First-principles data

Formula, Symmetry, System, Method, Remark, Result, measured
Al3BN4, "P-43m, No. 215", biaxially strained by -0.5% in the (110) plane, r2SCAN meta-GGA, -, energy relative to the unstrained structure 0.790 meV per atom; average in-plane stress (tensile positive) -2.763 GPa, -
CdHg3Se4, Pm-3m, -, vdW-DF-cx, -, mean density of states in a window of roughly ±0.4 eV centred on EF 0.372 states/eV per atom; highest zone-center phonon frequency of the computed cell 171.2 1/cm, -
LaLi2O6I, "R-3, No. 148", at p = 8 GPa, vdW-DF-C09, -, atomic volume 11.9 Å³/atom, -
Mg6SeSTe4, "C2/m, No. 12", -, r2SCAN+rVV10, -, theoretical minimum direct band gap 1.058 eV, -
magnesium cadmium sulfide Mg3CdS4, "P-43m, No. 215", -, DFT (PBEsol), -, theoretical minimum direct band gap 2.619 eV, -
zinc silicon nitride, "R3m, No. 160", at p = 9 GPa, CAM-B3LYP, -, atomic volume 10.1 Å³/atom, -
K2TlVSe4, I-42m, -1% uniaxial strain along [001], HSE06 hybrid DFT, without LO-TO splitting, highest optical phonon frequency at Γ 382 1/cm, -
L10 NiFe, P4/mmm, +1.2% shear strain between [001] and [100], MS1, -, magnetic moment per atom 1.71 μ_B/atom, "unstrained Fe0.5Ni0.5 (alloy, Fm-3m): saturation moment per atom = 1.65 μB (magnetisation)"